Computed values

According to hybrid DFT (HSE06), the (101̄0) surface of alpha-UO₃ (P3̄m1) (16.3 Å film) has a theoretical direct band gap of 3.136 eV. Measurements on bulk UO3 (P21) find a band gap of 2.17 eV (experimental value quoted from Idriss).

According to HSE12, the (112̄0) surface of In₅N₄P (R3m) (7.2 Å film) has a theoretical direct band gap of 1.170 eV.

According to hybrid DFT (HSE06), a nanosheet of MoTe₂ (P6̄m2) (2 layers) has a theoretical direct band gap of 1.475 eV and a directionally averaged hole effective mass (harmonic mean) of 0.555 m0. Experiment gives MoTe2 (P63/mmc) a smallest direct gap of 1.06 eV (roughly, as the A exciton's energy, at an unstated temperature, by spectroscopic ellipsometry, on exfoliated multilayer flakes).

According to hybrid DFT (HSE06), the (100) surface of Ag₂B₂SSe₃ (C2) (9.0 Å film) has a theoretical direct band gap of 2.647 eV.

According to rSCAN, the (110) surface of RbHgBr₃ (C2/m) (8.3 Å film) has a theoretical direct band gap of 3.085 eV.

According to hybrid DFT (HSE06), the (100) surface of FrCdP (P4/nmm) (15.7 Å film) has a theoretical direct band gap of 0.735 eV.

At the r2SCANh level, the (010) surface of CdPbAsP (Cc) (12.9 Å film) shows a theoretical direct band gap of 0.766 eV.

At the HSE06+D3(BJ) level, GaAlSe₃ (C2/m) shows a theoretical direct band gap of 2.417 eV and a directionally averaged hole effective mass (harmonic mean) of 1.095 m0.

At the hybrid DFT (HSE06) level, the (110) surface of Fr₅HF₄ (I4/m) (13.7 Å film) shows a theoretical direct band gap of 3.634 eV.

At the hybrid DFT (HSE06) level, NaLiTe (P4/nmm) shows a theoretical direct band gap of 3.145 eV and a directionally averaged hole effective mass (harmonic mean) of 0.492 m0.

At the hybrid DFT (HSE06) level, the (10-10) surface of LiRhS2 (P-3m1) (9.3 Å film) shows a theoretical direct band gap of 0.701 eV.

According to hybrid DFT (HSE06), the (010) surface of Ge3Si (Pmc21) (6.9 Å film, hydrogen-capped) has a theoretical direct band gap of 1.743 eV.